First-principles data

As measured, unstrained SnO (tetragonal, P4/nmm) has a density of 6.45 g/cm³ (298 K). According to r2SCAN+rVV10, orthorhombic SnO (tin(II) oxide) in Pca2_1 (uniaxial [100] strain of +3%) has a unit-cell parameter a of 5.499 Å, a lattice constant b of 5.583 Å, a c-axis lattice parameter of 5.070 Å, a density of 5.748 g/cm^3, an average nearest-neighbour interatomic distance of 2.107 Å and a shortest bond length from O to its first coordination sphere of 2.107 Å.
As measured, SrZrO3 (Pnma) at ambient pressure has a volume of 13.79 Å³/atom (diffraction). According to DFT (LDA), tetragonal strontium zirconium trioxide (at 12 GPa) has a mean atomic volume of 12.6 Å3/atom.
According to r2SCAN+rVV10, orthorhombic MnGeO2 in Cmc2_1 (ε_biax = +1% in the (010) plane) has a calculated E_g of 1.26 eV.
At the PET-MAD-S 1.6 (machine-learned potential) level, Ta6HfRu in I4/mmm shows an enthalpy of formation of -0.08 eV atom⁻¹.